First-principles data

CuAsS (P-3m1, No. 164), biaxially strained by -2.4% in the (10-10) plane, cell otherwise fixed
functional: DFT (PBEsol)
remark: without LO-TO splitting
highest-frequency Γ mode without LO–TO splitting: 384 cm⁻¹

Ag2CuSiTe4 (I-42m, No. 121), [001] axis strained uniaxially by +1%
functional: DFT (PBEsol)
remark: without LO-TO splitting
highest-frequency Γ mode without LO–TO splitting: 319 cm⁻¹

platinum nickel aluminum germanide Pt2Ni4Al3Ge3 (I4/mmm, No. 139)
functional: DFT (r2SCAN)
remark: without LO-TO splitting
highest-frequency Γ mode without LO–TO splitting: 317 cm⁻¹

Ti4PtZn intermetallic (Cmmm, No. 65), with the lattice vectors of Hf4PtZn
functional: PET-OMAD-S (machine-learned potential)
remark: without LO-TO splitting
highest-frequency Γ mode without LO–TO splitting: 228 cm⁻¹

InGa2AlSb4 (P-42m), +1% biaxial strain in the (001) plane
functional: DFT (PBEsol)
remark: without LO-TO splitting
highest-frequency Γ mode without LO–TO splitting: 301 cm⁻¹

CuAgZnSiSTe3 (P1, No. 1), under biaxial strain of +0.8% in the (001) plane
functional: hybrid DFT (HSE06)
remark: without LO-TO splitting
highest-frequency Γ mode without LO–TO splitting: 442 cm⁻¹

CaCuAl4Ge2 (R-3m)
functional: PET-OMat-S (machine-learned potential)
remark: without LO-TO splitting
highest-frequency Γ mode without LO–TO splitting: 293 cm⁻¹

TeSe3O8 (Ama2, No. 40), uniaxial ε_[010] = -3%, ε⊥ = 0
functional: PET-OMat-S+D3(BJ) (machine-learned potential)
remark: without LO-TO splitting
highest-frequency Γ mode without LO–TO splitting: 860 cm⁻¹

NaNbF6 (sodium hexafluoroniobate) (Fm-3m, No. 225)
functional: SevenNet-0 (machine-learned potential)
remark: without LO-TO splitting
highest-frequency Γ mode without LO–TO splitting: 653 cm⁻¹

Be3N2 (P63/mmc)
functional: DFT (r2SCAN)
remark: without LO-TO splitting
highest-frequency Γ mode without LO–TO splitting: 1123 cm⁻¹

CsO4Br (F-43m, No. 216)
functional: DFT (r2SCAN)
remark: doubtful: two programs disagree under PBEsol; without LO-TO splitting
highest-frequency Γ mode without LO–TO splitting: 864 cm⁻¹

MoCuAl2 intermetallic (P4/mmm, No. 123)
functional: EAM (force field)
remark: doubtful: it relaxed to a cell whose proportions differ from the given one's by over 8%; without LO-TO splitting
highest-frequency Γ mode without LO–TO splitting: 288 cm⁻¹

Au2CuSbSe4 (I-42m, No. 121), at 0.5 GPa
functional: DFT (PBEsol)
remark: without LO-TO splitting
highest-frequency Γ mode without LO–TO splitting: 203 cm⁻¹

silver mercury thallium telluride AgHg2TlTe4 (I-42m, No. 121)
functional: PET-OMat-S+D3(BJ) (machine-learned potential)
remark: without LO-TO splitting
highest-frequency Γ mode without LO–TO splitting: 144 cm⁻¹

InTaO4 (indium tantalate) (Cmmm, No. 65)
functional: DFT (PBEsol)
remark: without LO-TO splitting
highest-frequency Γ mode without LO–TO splitting: 792 cm⁻¹
experimental value: InTaO4 (P2/c): highest zone-centre phonon 829 cm⁻¹ (powder, Raman scattering)

Ca4H6BrCl (C2/m, No. 12), under biaxial strain of -0.75% in the (010) plane
functional: r2SCAN+D3(BJ)
remark: without LO-TO splitting
highest-frequency Γ mode without LO–TO splitting: 1189 cm⁻¹

Y3GaC (Pm-3m)
functional: DFT (PBEsol)
remark: doubtful: differences from other cells or methods may come from unequal k-meshes, smearings or other settings; without LO-TO splitting
highest-frequency Γ mode without LO–TO splitting: 326 cm⁻¹

Ag3AsO4 (silver arsenate) (R3c, No. 161)
functional: DFT (r2SCAN)
remark: without LO-TO splitting
highest-frequency Γ mode without LO–TO splitting: 785 cm⁻¹

calcium cadmium mercury fluoride CaCdHgF6 (Imm2, No. 44), with the lattice vectors of SrCaHgF6
functional: DFT (r2SCAN)
remark: without LO-TO splitting
highest-frequency Γ mode without LO–TO splitting: 343 cm⁻¹

Na2LaBiS4 (P2/m), +1% uniaxial strain along [100]
functional: DFT (r2SCAN)
remark: without LO-TO splitting
highest-frequency Γ mode without LO–TO splitting: 263 cm⁻¹

hafnium niobium oxide HfNbO4 (I41md, No. 109)
functional: PET-OMat-S (machine-learned potential)
remark: without LO-TO splitting
highest-frequency Γ mode without LO–TO splitting: 714 cm⁻¹

magnesium mercury zinc sulfide MgHgZn2S4 (R3m, No. 160)
functional: PET-MAD-S 1.6+D3(BJ) (machine-learned potential)
remark: without LO-TO splitting
highest-frequency Γ mode without LO–TO splitting: 390 cm⁻¹

Rb2SCl4IBr (I4), on the lattice of K2SCl4IBr
functional: DFT (r2SCAN)
remark: without LO-TO splitting
highest-frequency Γ mode without LO–TO splitting: 333 cm⁻¹

t-selenium, uniaxial ε_[1-100] = +1.5%, ε⊥ = 0
functional: optB88-vdW
remark: doubtful: it relaxed to a cell whose proportions differ from the given one's by over 8%; without LO-TO splitting
highest-frequency Γ mode without LO–TO splitting: 200 cm⁻¹
experimental value: unstrained Se (trigonal selenium, P3121): highest zone-centre phonon 237 cm⁻¹ (single crystal, A1, Raman)

V2Fe intermetallic (P-3m1, No. 164)
functional: HISS
remark: without LO-TO splitting
highest-frequency Γ mode without LO–TO splitting: 336 cm⁻¹

ordered Mo2Si0.25Ge0.75 (P422, No. 89)
functional: MACE-MPA-0 (machine-learned potential)
remark: without LO-TO splitting
highest-frequency Γ mode without LO–TO splitting: 287 cm⁻¹

SrZrSO6 (P312, No. 149)
functional: DFT (PBEsol)
remark: without LO-TO splitting
highest-frequency Γ mode without LO–TO splitting: 738 cm⁻¹

Ti2P2TeSe (Imm2)
functional: DFT (PBEsol)
remark: without LO-TO splitting
highest-frequency Γ mode without LO–TO splitting: 362 cm⁻¹

ZrNiCu (I4mm)
functional: hybrid DFT (HSE06)
remark: without LO-TO splitting
highest-frequency Γ mode without LO–TO splitting: 239 cm⁻¹

cubic CsHgCl3
functional: DFT (PBEsol)
remark: without LO-TO splitting
highest-frequency Γ mode without LO–TO splitting: 222 cm⁻¹

ordered Zr0.25Ti0.75Si (Cm, No. 8), [100] axis strained uniaxially by -1%
functional: DFT (r2SCAN)
remark: without LO-TO splitting
highest-frequency Γ mode without LO–TO splitting: 468 cm⁻¹

potassium lithium copper bromide KLiCu2Br4 (I222, No. 23), uniaxial ε_[010] = +1%, ε⊥ = 0
functional: CHGNet 0.3.0 (machine-learned potential)
remark: without LO-TO splitting
highest-frequency Γ mode without LO–TO splitting: 285 cm⁻¹